Calculated properties

| Compound | Symmetry | Case | Theory | Remark | Result | experiment |
|---|---|---|---|---|---|---|
| beta-NaFeO2-type MgN₂Si | - | - | HSE06@PBE | - | computed band gap 5.50 eV | band gap 5.6 eV (X-ray emission and absorption) |
| NiSi2 | Fm-3m | - | GGA-PBE | - | volume 13.5 Å³ per atom | volume 13.17 Å³/atom (diffraction) |
| FePd | Pm-3m | lattice parameters set to CoFe values | LDA | doubtful | spin polarisation near the Fermi level -44.72 % | - |
| VWMoS6 | - | sheet, on the lattice of NbWMoS6 | optB86b-vdW | - | work function 5.97 eV | - |
| AlAs₄Ga₃ | Cm | uniaxial strain ∥ [001]: +3% | GGA-PBEsol | - | hole mass (harmonic mean over directions) 0.212 m_e; energy relative to the unstrained cell 5.689 meV/atom; uniaxial stress, positive in tension 2.708 GPa | - |
| FeNaO₂ | C2/m | +1.5% (001) biaxial strain, out-of-plane dimension fixed | GGA-PBE | - | net magnetic moment 0.00 μB per atom | unstrained FeNaO2 (R-3m): saturation moment per atom 1.25 μB (in a saturating field, pulsed-field magnetization to 25 T) |
| GeN₂OSi | Cm | uniaxial strain ∥ [100]: -3% | r²SCAN | - | computed band gap 4.02 eV | - |
| Na5PH2 | P4/mmm | - | PBE+D3 | - | mean electron effective mass 0.37 electron masses | - |
| MnBr2 | - | sheet, +1% biaxial strain in its plane | GGA-PBE | - | ionization potential 6.08 eV | - |
| Hg₂MnPb₂ | Fmmm | - | WC | - | density of states within about 0.2 eV of the Fermi level 0.594 states/eV per atom; spin polarisation near the Fermi level -13.78 %; largest spin moment on one atom 2.914 μB | - |
| HfSSe₃V | - | freestanding sheet | LDA | - | net magnetic moment 0.18 μB per atom | - |
| Fe₂TiV | P4/mmm | (001)-plane biaxial strain: +2% | GGA-PBE | - | net magnetic moment 0.17 μB per atom | - |
| CrCdSTe | P3m1 | +0.5% uniaxial strain along [1-100] | GGA-PBEsol | - | mean transverse strain -0.177 % | - |
| N₈Si₅Zr | I-4 | - | GFN1-xTB (tight binding) | without LO-TO splitting | highest zone-center phonon frequency 839 cm⁻¹ | - |
| Ta2SbVO10 | Pm | - | LDA | - | shortest distance from O to its first shell of neighbours 1.757 Å; longest distance from O to its first shell of neighbours 2.165 Å | - |
| AlSe | - | freestanding sheet, lattice parameters set to GaSe values | LDA | - | electron affinity 4.10 eV | - |
| S₂W | - | freestanding sheet | PET-OMat-S (machine-learned potential) | - | lowest optical phonon at the zone centre (negative if imaginary) 286.5 cm⁻¹ | - |
| MoSe₈TaW₂ | Pmm2 | - | PBE+D3(BJ) | - | lattice constant a 3.318 Å; lattice constant b 12.66 Å; lattice constant c 5.752 Å; density 8.774 g/cm³; mean distance to the nearest neighbour 2.542 Å; shortest distance from Mo to its first shell of neighbours 2.537 Å | - |
| RhTe | P63/mmc | - | GGA-PBE | - | density of states within about 0.2 eV of the Fermi level 0.611 states/eV per atom | - |
| CoMgO₂ | Pmn2₁ | (010)-plane biaxial strain: +1% | AM05 | - | computed band gap 0.00 eV | - |
| BiO₄Sb | Cmmm | - | GGA-PBE | without LO-TO splitting | highest zone-center phonon frequency 664 cm⁻¹ | BiO4Sb (C2/c): highest zone-centre phonon 783 cm⁻¹ (powder, Raman) |
| fluorite CaF₂ | - | (001)-plane biaxial strain: -1.2% | GGA-PBEsol | - | static dielectric constant 7.6 | unstrained CaF2 (fluorite, Fm-3m): static permittivity 6.8 |
| GaNi3 | Pm-3m | - | r²SCAN+rVV10 | - | net magnetic moment 0.23 μB per atom | GaNi3 (Pm-3m): saturation moment per atom 0.122 μB (doped with 1 at.% Fe; printed per Fe atom, magnetization) |
| Cu₄NaSb₂ | R-3m | - | PET-OMAD-S (machine-learned potential) | - | volume 18.5 Å³ per atom | - |